tetragonal zirconium titanium tin antimonide Zr₂Ti₂SnSb (space group I4mm), at the lattice parameters of Zr₂Ti₂BiSb | DFT-PBEsol | lowest zone-centre optic mode frequency (negative when imaginary) 88.43 cm-1
orthorhombic manganese aluminum fluoride MnAlF₅ (space group Immm), (100) in-plane biaxial strain of +0.8% | DFT-PBEsol (remark: without LO-TO splitting) | highest phonon wavenumber at q = 0 (without LO–TO splitting) 674 cm-1
K2ScO6Cl (space group Fm-3m) | DFT-HSE06 | average volume per atom 11.0 A^3/atom
tetragonal magnesium silver indium selenide Mg₂AgInSe₄ (space group I4̄2m) | DFT (LDA) | formation energy -0.79 eV/atom
cubic Cr-Pd-Ni compound CrPdNi₄ (space group F4̄3m) | DFT-r2SCAN (remark: not the ground state) | density of states within about 0.4 eV of the Fermi energy 1.656 states/eV per atom | spin polarization ratio near the Fermi energy -13.13 % | maximum local spin moment 3.423 μB
Y6Zn2AlIn3 (space group I4mm) | DFT-r2SCAN | average volume per atom 24.7 A^3/atom
CaPbF6 (space group Fm-3m) | DFT-r2SCAN (remark: without LO-TO splitting) | highest phonon wavenumber at q = 0 (without LO–TO splitting) 580 cm-1
hexagonal Sr-Cu-Sn compound SrCuSn (space group P6₃/mmc) | DFT-PBEsol | incompressibility 47 GPa
tetragonal Hf-Rh-Ni-Zn compound HfRhNiZn (space group I4̄m2) | DFT-r2SCAN | ρλ figure of merit for basal-plane transport 42.55 10⁻¹⁶ Ω m² | c-axis resistivity–mean free path product 5.781 10⁻¹⁶ Ω m²
GaAlIn3BAs6 (space group Cm) | PET-OMat-S+D3(BJ) (machine-learned potential) | average volume per atom 23.7 A^3/atom
trigonal BaVPO₆ (space group P312) | RPA@r²SCAN | formation energy -2.51 eV/atom
Ag3PdCu2Sn2 (space group Amm2) | SevenNet-0 (machine-learned potential) | lowest zone-centre optic mode frequency (negative when imaginary) 39.40 cm-1
trigonal LaSc₂NC₂ (space group P3̄m1), at the lattice parameters of LaSc₂NO₂ | DFT-PBEsol (remark: without LO-TO splitting) | highest phonon wavenumber at q = 0 (without LO–TO splitting) 558 cm-1
CaCu2Ga3 (space group P6/mmm) | DFT-HSE06 (remark: doubtful: it includes the strain energy of another functional's geometry) | formation energy -0.33 eV/atom
orthorhombic BeCd₃Te₂Se₂ (space group Cmm2) | DFT-r2SCAN | max. Γ phonon freq. (computed cell) 403.2 cm-1 | formation energy referenced to the P4̄3m phases of BeCd₃Se₄ and BeCd₃Te₄ 18.03 meV atom⁻¹
tetragonal KAg₂PS₄ (space group I4̄2m) | DFT-HSE06 | calculated bandgap energy 2.39 eV; vs measured: optical gap 2.92 eV (at an unstated temperature, from a Tauc plot)